DFT results

compound	space group	case	functional	remark	volume [Å³ per atom]	measured
Au₂CuGe₄	#166	-	r2SCAN	-	18.7	-
HfFe4Zr	F-43m	-	PBEsol	-	13.6	-
triclinic Ag₂Mo₂O₇	-	-	HSE06	doubtful: the cell may not be fully relaxed	14.3	volume = 13.37 Å³/atom (diffraction)
IrAg₂CuAl₄	#156	biaxial ε_∥ = +1%, (0001) plane	PBEsol	-	15.8	-
Nb₂V₃Fe	#166	biaxial ε_∥ = -1.6%, (0001) plane	r2SCAN	-	14.3	-
4Hc-TaSe2	P63mc	+1% biaxial strain in the (0001) plane	r²SCAN+D3(BJ)	-	22.4	unstrained TaSe2 (P63mc): volume = 21.75 Å³/atom (diffraction)
Pb₄MgS₃Se₂	#107	-	SevenNet-0 (machine-learned potential)	-	26.8	-
LaPt	#194	-	PBEsol	-	25.7	-
ordered Mg₀.₂Hg₀.₄Zn₀.₄Te	#160	-	PET-OMAD-S (machine-learned potential)	-	31.7	-
zinc-blende CdS	-	-	PBEsol	-	24.8	volume = 24.81 Å³/atom (diffraction)
α-N	Pa-3	at 8 GPa	HSE06+D3	-	13.3	-
Zn₃STe₂	#21	biaxial ε_∥ = -0.75%, (001) plane	MACE-MPA-0 (machine-learned potential)	-	23.5	-
B19 WIr	#51	-	PBEsol	-	14.7	volume = 14.78 Å³/atom (diffraction)
CdO	Fm-3m	-3% uniaxial strain along [001]	MACE-MPA-0 (machine-learned potential)	-	13.5	unstrained CdO (Fm-3m): volume = 12.94 Å³/atom (diffraction)
Mn5FeC2	Pmn21	at 4 GPa	PBEsol	-	8.7	-
RuAgCo	#25	-	PBEsol	-	13.6	-
CoB	I41/amd	-0.5% biaxial strain in the (001) plane	PBEsol	-	7.6	unstrained CoB (Pnma): volume = 7.86 Å³/atom (diffraction)
CoNiV₂Sb₄	#164	-	PET-OMat-S (machine-learned potential)	-	18.5	-
Fe₅Sn	#65	-	r2SCAN	-	13.3	-
MnPd₂Zn	#225	-	TM	-	14.1	-
MnCoC₂	#6	-	optPBE-vdW	-	8.3	-
PdAu₃Ga₆	#156	pressurized to 12 GPa	r2SCAN	-	16.7	-
Ta₄VW₅	#123	-	PET-OMat-S (machine-learned potential)	-	16.6	-
Rh5Sn3	Cmmm	-3.6% biaxial strain in the (001) plane	r2SCAN	-	15.4	-
Li₃NbSeTe₃	#160	-	r2SCAN	-	35.1	-
Hf5Te4	I4/m	-	PBEsol	-	23.3	-
HgGa₆Al	#123	pressurized to 10 GPa	OFR2	-	16.1	-
rock-salt SnTe	#225	-	r2SCAN	-	32.4	volume = 31.11 Å³/atom (diffraction)
Nb7Cu	I4/mmm	-	PBEsol	-	16.9	-
Ru₂CoPt₄Ag	#123	-	r2SCAN	-	14.8	-
TaW₃Se₅Te₃	#156	-	LDA	-	21.6	-
B2PN	Amm2	-	GFN1-xTB (tight binding)	-	11.8	-